DFT-LDA run on Cu2Sb-type MnAlGe (space group P4/nmm) finished: mean density of states in a window of roughly ±0.4 eV centred on EF = 0.600 states/eV per atom, near-EF spin polarization = -26.39 %, highest spin magnetic moment among all atomic sites = 2.097 μB; vs measured: ordered moment = 1.4 μB (powder, for Mn, neutron diffraction)
GGA-PBEsol run on CrGeO4 (space group I4_1md) finished: mean density of states in a window of roughly ±0.4 eV centred on EF = 0.212 states/eV per atom, near-EF spin polarization = 99.67 %, highest spin magnetic moment among all atomic sites = 1.771 μB
DFT-LDA run on BaPd2Al (space group R-3m) finished: mean density of states in a window of roughly ±0.4 eV centred on EF = 0.451 states/eV per atom
v2-sregTM run on Y8P4Se3 (space group C2/m), neutral phosphorus monovacancy (V_P) (site 3 of 3), 30-atom host supercell finished: mean density of states in a window of roughly ±0.4 eV centred on EF = 0.425 states/eV per atom
r²SCAN run on NbNi5 (space group F-43m) finished: mean density of states in a window of roughly ±0.4 eV centred on EF = 0.889 states/eV per atom
HISS run on Mo3ReS6Se2 (space group Imm2), vanadium dopant on a molybdenum site (next to 6 S), substituted fraction x = 1/6 finished: mean density of states in a window of roughly ±0.4 eV centred on EF = 0.103 states/eV per atom
DFT-LDA run on TiCu6GeSe8 (space group I-4m2) finished: mean density of states in a window of roughly ±0.4 eV centred on EF = 0.525 states/eV per atom
r²SCAN run on Hf5Bi4 (space group I4/m), neutral Bi interstitial, 27-atom cell finished: mean density of states in a window of roughly ±0.4 eV centred on EF = 0.744 states/eV per atom
HSE run on AgAl6 (space group I4/mmm) finished: mean density of states in a window of roughly ±0.4 eV centred on EF = 0.273 states/eV per atom
GGA-PBEsol run on Rh2NiGe (space group Fm-3m), neutral germanium-on-rhodium antisite defect (Ge_Rh), 32-atom host supercell finished: mean density of states in a window of roughly ±0.4 eV centred on EF = 1.073 states/eV per atom, near-EF spin polarization = -18.39 %, net spin magnetisation per cell = 4.177 μB, highest spin magnetic moment among all atomic sites = 0.316 μB
optB88-vdW run on Mg5GaSn (space group P4/mmm), neutral magnesium monovacancy (V_Mg) (14-fold site), 28-atom host supercell finished: mean density of states in a window of roughly ±0.4 eV centred on EF = 0.277 states/eV per atom
r²SCAN run on Au2Al (space group I4_1/amd), neutral gold-on-aluminum antisite defect (Au_Al), 30-atom host supercell finished: mean density of states in a window of roughly ±0.4 eV centred on EF = 0.307 states/eV per atom
AM05 run on BaAu4Bi (space group F-43m), strontium dopant on a barium site (Sr_Ba), 25% Sr-doped finished: mean density of states in a window of roughly ±0.4 eV centred on EF = 0.318 states/eV per atom
r2SCAN+SOC run on IrPt (space group P4/nmm), rhodium dopant on an iridium site (Rh_Ir), substituted fraction x = 1/16 (remark: doubtful: the average over energy may be far from the value at the Fermi level itself, and can even change the other way) finished: mean density of states in a window of roughly ±0.4 eV centred on EF = 1.096 states/eV per atom
rev-vdW-DF2 run on TaW3Se7Te (space group P3m1) finished: mean density of states in a window of roughly ±0.4 eV centred on EF = 0.263 states/eV per atom
r2SCAN+D3(BJ)-ATM run on TiRhP (space group P31m) finished: mean density of states in a window of roughly ±0.4 eV centred on EF = 0.606 states/eV per atom